DFT results

Formula  Space group  Case  experimental value  Theory  Remark  Result
HfAgZn(11-20) surface  P-6m2, No. 187  4.5 Å slab  -  DFT-r2SCAN  -  electronic density of states near the Fermi level (within about 0.2 eV) 0.675 states/eV per atom
HfTiCu3  P4/nmm  (100) surface, 7.9 Å film  -  DFT-r2SCAN  -  electronic density of states near the Fermi level (within about 0.2 eV) 0.662 states/eV per atom
AgCu6In  P-6m2, No. 187  manganese dopant on a copper site (site 1 of 2), substituted fraction x = 1/18  -  SevenNet-l3i5 (machine-learned potential)  -  substitutional energy 0.49 eV
CrIr2Zn(110) surface  P4/mmm, No. 123  9.6 Å slab  -  DFT (LDA)  -  electronic density of states near the Fermi level (within about 0.2 eV) 0.748 states/eV per atom
Ir2Rh7  P-31m, No. 162  iron dopant on an iridium site, substituted fraction x = 1/6  -  DFT-r2SCAN  -  cell parameter a 4.658 angstrom; c-axis length 6.592 angstrom; mean dopant–neighbour distance over the 12 closest atoms 2.674 angstrom; ΔV_atom/V_atom -0.384 %
RbPO3  P2_1/c, No. 14  -  formation enthalpy -1237 kJ/mol (298.15 K, National Bureau of Standards evaluation of decomposition pressures)  DFT-PBEsol  -  E_form -2.33 eV/atom
In5Ga3Te8  I4/mmm  neutral Te-on-Ga antisite (site 1 of 2), 32-atom cell, from the pure elements  -  DFT-PBEsol  doubtful  energy of formation 0.42 eV
LiCaSb(001) surface  Pnma, No. 62  8.2 Å slab  -  DFT-HSE06  -  computed minimum direct energy gap 1.365 eV